According to GGA-PBEsol, V2N (I41/amd, No. 141) has a DOS near E_F (about ±0.2 eV) of 0.877 states/eV per atom.
According to GGA-PBEsol, R8 Sn (R-3) has a volume per atom of 30.2 Å³/atom. Measurements on Sn (I41/amd) find a volume of 27.06 Å³/atom (298 K, diffraction).
According to rSCAN, KGeI3 (R3m, No. 160) has an effective mass of electrons of 0.41 m₀.
At the PET-OMAD-S (machine-learned potential) level, a neutral Ta vacancy in Ta2NbAl9 (C2/m) (24-atom cell, from the pure elements) shows an energy of formation of 1.94 eV.
According to HSE06@PBE, a 2D sheet of GaInS2 (P3m1, No. 156) (1 layer) (remark: doubtful) has a CBM depth below vacuum of 3.89 eV.
At the GGA-PBEsol level, beta-quartz GeO2 (P6222) shows a crystallographic density D_x of 3.519 g/cm³, a mean NN distance of 1.739 Å, a length of lattice vector a of 5.383 Å, a c lattice constant of 5.902 Å and an avg. distance from Ge to its 4 NNs of 1.739 Å. Experiment gives GeO2 (amorphous) a density of 3.629 g/cm³.
At the r²SCAN level, the Co3PtPd2O6(100) surface (C2/m, No. 12) (19.0 Å film) shows an E_vac − E_F of 5.43 eV.
At the PET-OMAD-S (machine-learned potential) level, Au_Hg in HgCu3C (R-3m, No. 166) (1 in 7) shows a substitution energy E_sub of -0.19 eV.
At the PET-MAD-S 1.6 (machine-learned potential) level, the TiHfO4(110) surface (I41/amd, No. 141) (7.2 Å film) shows a surface energy per unit area of 1.16 J m⁻².
At the LDA level, the Al2Mo(010) surface (Cmmm, No. 65) (6.1 Å film) shows an E_vac − E_F of 4.54 eV.
At the HSE06@PBE level, a 2D sheet of Bi2Te2Se (R-3m, No. 166) (2 layers) shows an ionization potential of 5.18 eV.
At the PBE0@PBE level, the (100) surface of HfZrO4 (Pmmn) (7.1 Å film) shows a calculated smallest valence-to-conduction band gap at the same k-point of 6.221 eV.
At the GGA-PBE level, chalcopyrite CuInSe2 (I-42d) shows a length of lattice vector a of 5.875 Å and a c lattice constant of 11.79 Å. As measured, it has a = 5.773, c = 11.55 Å.
According to GGA-PBE, the (11-20) surface of SnGeSeTe (R3m) (8.4 Å film) has a calculated band gap E_g of 0.79 eV.
According to GGA-PBEsol, the (11-20) surface of ScTlS2 (P63/mmc) (9.3 Å film) has a CBM depth below vacuum of 3.11 eV.
According to WC, a (0001)-oriented film of IrMn3 (about 8 Å thick) has an E_vac − E_F of 5.11 eV.